Calculated properties

When AgAu3Pd2 (space group #12) (-0.5% biaxial strain parallel to (001)) is calculated with GGA-PBEsol, the electronic DOS in a window of about ±0.2 eV centered on the Fermi energy is 0.340 states/eV per atom, the strain-induced change in total energy is 0.584 meV/atom and the average in-plane normal stress (+ tensile, − compressive) is -1.344 GPa.
When PdPtFe2 (space group #47) is calculated with GGA-PBE, the electronic DOS in a window of about ±0.2 eV centered on the Fermi energy is 0.687 states/eV per atom, the spin polarization near the Fermi level is -50.75 % and the largest local magnetic moment (spin contribution) is 2.953 μB.
We ran r²SCAN on a free-standing 2D crystal of Ta2CS2 and found that its electronic DOS in a window of about ±0.2 eV centered on the Fermi energy is 0.264 states/eV per atom.
We ran GGA-PBE on SnTaS4 (space group #10) (keeping the TaPtS4 lattice) and found that its electronic DOS in a window of about ±0.2 eV centered on the Fermi energy is 0.385 states/eV per atom.
When beta-MoB (space group Cmcm) (at 2.5 GPa) is calculated with r²SCAN, the electronic DOS in a window of about ±0.2 eV centered on the Fermi energy is 0.414 states/eV per atom, the mean Fermi speed is 6.150 10⁵ m/s and the m.p. is 2824 K. Experiment gives MoB (Cmcm) at ambient pressure a melting point of 2873 K (polycrystal, Pirani technique under helium).
We ran GGA-PBE on Al3NiPt (space group #156) (-1.5% biaxial strain parallel to (11-20)) and found that its electronic DOS in a window of about ±0.2 eV centered on the Fermi energy is 0.206 states/eV per atom.
We ran GGA-PBEsol on MoLiN2 (space group #160) and found that its electronic DOS in a window of about ±0.2 eV centered on the Fermi energy is 0.633 states/eV per atom and its mean Fermi speed is 2.977 10⁵ m/s.
We ran GGA-PBEsol on FeMn (space group #123) (remark: doubtful) and found that its electronic DOS in a window of about ±0.2 eV centered on the Fermi energy is 1.460 states/eV per atom, its mean Fermi speed is 3.315 10⁵ m/s, its directionally averaged bare plasma frequency is 7.052 eV, its in-plane Drude plasma frequency is 7.059 eV, its unscreened plasma frequency along c is 7.037 eV and its orientation-averaged ρλ product is 4.292 10⁻¹⁶ Ω m².
When ZrCo3B2 (space group P6/mmm) (-1% uniaxial strain along [11-20]) is calculated with GGA-PBE, the electronic DOS in a window of about ±0.2 eV centered on the Fermi energy is 0.559 states/eV per atom, the strain-induced change in total energy is 0.912 meV/atom and the axial stress under uniaxial loading (tensile positive) is -3.014 GPa.
When Mn2FeVO6 (space group P4/mmm) is calculated with GGA-PBEsol, the electronic DOS in a window of about ±0.2 eV centered on the Fermi energy is 0.293 states/eV per atom, the spin polarization near the Fermi level is -57.04 % and the largest local magnetic moment (spin contribution) is 4.419 μB.
We ran GGA-PBEsol on VTiC2 (space group #166) (under +3.38% shear between [1-100] and [0001]) and found that its electronic DOS in a window of about ±0.2 eV centered on the Fermi energy is 0.421 states/eV per atom and its mean Fermi speed is 4.022 10⁵ m/s.
When InAg (space group #12) is calculated with GGA-PBEsol, the electronic DOS in a window of about ±0.2 eV centered on the Fermi energy is 0.367 states/eV per atom, the mean Fermi speed is 11.05 10⁵ m/s, the Voigt–Reuss–Hill shear modulus is 11.10 GPa, the Young's modulus (Voigt–Reuss–Hill average) is 31.59 GPa, the directionally averaged bare plasma frequency is 8.982 eV and the orientation-averaged ρλ product is 8.213 10⁻¹⁶ Ω m².
When Ag3Li2 (space group #139) is calculated with revPBE (remark: doubtful: the k-mesh, or the interpolation on it, may be too coarse), the electronic DOS in a window of about ±0.2 eV centered on the Fermi energy is 0.284 states/eV per atom.
When ReSSe (space group P-6m2) is calculated with PBE+rVV10L, the electronic DOS in a window of about ±0.2 eV centered on the Fermi energy is 0.823 states/eV per atom.
When Sn2Co3Mn3 (space group #38) (-1% biaxial strain parallel to (001)) is calculated with r²SCAN, the electronic DOS in a window of about ±0.2 eV centered on the Fermi energy is 0.546 states/eV per atom, the spin polarization near the Fermi level is -33.10 % and the largest local magnetic moment (spin contribution) is 3.630 μB.
We ran LDA+U on Cr2OTeI2 (space group #25) and found that its electronic DOS in a window of about ±0.2 eV centered on the Fermi energy is 0.393 states/eV per atom, its spin polarization near the Fermi level is 62.34 % and its largest local magnetic moment (spin contribution) is 3.542 μB.
We ran GGA-PBE on MoGeC2 (space group #156) and found that its electronic DOS in a window of about ±0.2 eV centered on the Fermi energy is 0.427 states/eV per atom.
When Mo2Ni (space group #225) is calculated with DFT-LDA, the electronic DOS in a window of about ±0.2 eV centered on the Fermi energy is 1.292 states/eV per atom.
When GaIn7 (space group #65) (+1.5% axial strain in the [100] direction) is calculated with GGA-PBE, the electronic DOS in a window of about ±0.2 eV centered on the Fermi energy is 0.462 states/eV per atom and the axial stress under uniaxial loading (tensile positive) is 0.049 GPa.
We ran r²SCAN on Si3C2Ge (space group P3m1) (at 8 GPa) and found that its electronic DOS in a window of about ±0.2 eV centered on the Fermi energy is 0.177 states/eV per atom.
When Ir2Ru (space group #164) is calculated with AM05, the electronic DOS in a window of about ±0.2 eV centered on the Fermi energy is 0.919 states/eV per atom and the mean Fermi speed is 6.296 10⁵ m/s.
We ran GGA-PBE on V2PbBaSe6 (space group #187) and found that its electronic DOS in a window of about ±0.2 eV centered on the Fermi energy is 0.784 states/eV per atom, its spin polarization near the Fermi level is 72.86 % and its largest local magnetic moment (spin contribution) is 1.077 μB.
When NiCo2Ti (space group #123) (+1.6% equibiaxial strain in (100), other strain components zero) is calculated with GGA-PBEsol, the electronic DOS in a window of about ±0.2 eV centered on the Fermi energy is 0.896 states/eV per atom, the mean Fermi speed is 2.408 10⁵ m/s, the spin polarization near the Fermi level is -65.65 %, the largest local magnetic moment (spin contribution) is 0.969 μB, the strain-induced change in total energy is 7.205 meV/atom and the average in-plane normal stress (+ tensile, − compressive) is 6.920 GPa.
We ran GGA-PBE on cubic Laves phase BiAu2 (at a pressure of 0.5 GPa) and found that its electronic DOS in a window of about ±0.2 eV centered on the Fermi energy is 0.230 states/eV per atom.
When ZrVSiGe (space group Pmm2) (on the lattice of ZrTiSiGe) is calculated with optB86b-vdW, the electronic DOS in a window of about ±0.2 eV centered on the Fermi energy is 0.609 states/eV per atom.
When PtIr3GeSi3 (space group Pm) (+1.6% uniaxial strain along [010]) is calculated with GGA-PBEsol, the electronic DOS in a window of about ±0.2 eV centered on the Fermi energy is 0.296 states/eV per atom, the strain-induced change in total energy is 1.736 meV/atom and the axial stress under uniaxial loading (tensile positive) is 2.167 GPa.
When Ag2Hg (space group P-6m2) is calculated with GGA-PBE, the electronic DOS in a window of about ±0.2 eV centered on the Fermi energy is 0.312 states/eV per atom and the ΔE relative to P6/mmm is -24.50 meV/atom.
We ran GGA-PBE on Pb2AlLiO6 (space group #25) (keeping the LiAlSn2O6 lattice) (remark: doubtful) and found that its electronic DOS in a window of about ±0.2 eV centered on the Fermi energy is 0.119 states/eV per atom.
When InAgTi2 (space group #99) is calculated with r²SCAN+SOC, the electronic DOS in a window of about ±0.2 eV centered on the Fermi energy is 0.914 states/eV per atom and the mean Fermi speed is 2.757 10⁵ m/s.
We ran GGA-PBEsol on Sn4InCuAu2 (space group #10) (+1.5% axial strain in the [100] direction) and found that its electronic DOS in a window of about ±0.2 eV centered on the Fermi energy is 0.419 states/eV per atom, its strain-induced change in total energy is 1.014 meV/atom and its axial stress under uniaxial loading (tensile positive) is 0.945 GPa.
When monoclinic CoGe (space group #12) (under +4.5% shear between [010] and [100]) is calculated with r²SCAN, the electronic DOS in a window of about ±0.2 eV centered on the Fermi energy is 0.525 states/eV per atom.
When TaPbCSn (space group #25) (at a pressure of 10 GPa) is calculated with r²SCAN, the electronic DOS in a window of about ±0.2 eV centered on the Fermi energy is 0.550 states/eV per atom and the mean Fermi speed is 4.407 10⁵ m/s.